First-principles data

DFT-PBE gives hexagonal WO3 (P6/mmm) a volume of 15.3 Å3/atom. As measured, it has a volume of 14.99 Å³/atom (diffraction). DFT-PBEsol predicts that Ag1 La1 O3 (R-3c) (initial symmetry R-3c) has a volume of 13.3 Å3/atom.